## Pb2ZrHfO6 in P4mm
MACE-MPA-0 (machine-learned potential) results
remark: without LO-TO splitting
top optical phonon: 726 cm-1

## kesterite-type Cu₂ZnGeSe₄, [110] axis strained uniaxially by -3%
DFT-r2SCAN results
calculated band gap: 0.3 eV
expt.: unstrained Cu2ZnGeSe4 (I-4): band gap 1.38 eV (powder, diffuse reflectance)

## La₂Ni₂Ga₃Al in Amm2
r2SCAN+rVV10 results
density of states within about 0.2 eV of the Fermi level: 0.614 states/eV per atom

## SiO₂ in Fddd, (001)-plane biaxial strain: -0.5%
DFT-r2SCAN results
mean electron mass: 0.52 m_e
expt.: SiO2 (amorphous): electron mass 0.5 m_e (film, tunnelling effective mass, thermally grown thin oxide, Fowler-Nordheim tunnelling)

## Sn₂HfS₆ in P-3m1
HSE06@PBE results
calculated smallest direct gap: 2.596 eV

## MgZn2Te3 in P3m1, at 2 GPa
MACE-MPA-0 (machine-learned potential) results
volume: 30 Å³/atom

## PbTi₂SnO₆ in P4mm, (110)-plane biaxial strain: -1.5%
DFT-r2SCAN results
volume: 13 Å³/atom

## ZrCuPb in P6₃/mmc, (0001)-plane biaxial strain: -1.2%
rev-vdW-DF2 results
density of states within about 0.2 eV of the Fermi level: 0.376 states/eV per atom

## VN in P6₃/mmc
DFT-PBEsol results
remark: doubtful
mean Fermi velocity: 2.658 10⁵ m/s

## Ba3Zr2SnO9 in P4/mmm
MACE-MPA-0+D3(BJ) (machine-learned potential) results
lowest optical phonon at the zone centre (negative if imaginary): 69.22 cm⁻¹

## ζ′-Ag₂Ga
PBE+D3(BJ) results
calculated band gap: 0.0 eV

## WC-type MoP, biaxially strained by +2% in the (0001) plane, cell otherwise fixed
DFT-PBE results
density of states within about 0.2 eV of the Fermi level: 0.467 states/eV per atom
mean Fermi velocity: 5.371 10⁵ m/s
energy relative to the unstrained cell: 15.54 meV/atom
mean in-plane stress, positive in tension: 8.336 GPa

## SnGeN₂ in Ima2, (010)-plane biaxial strain: +1.5%
DFT-PBEsol results
mean electron mass: 0.27 m_e

## PtCo₃V₂Si₂ in Pm
DFT-PBEsol results
volume: 12 Å³/atom

## Ag3CuNi2Sn2 in Amm2
PET-OMat-S (machine-learned potential) results
bulk modulus: 101 GPa

## Zn3TeO6 in R3
HSE06@PBE results
calculated band gap: 3.1 eV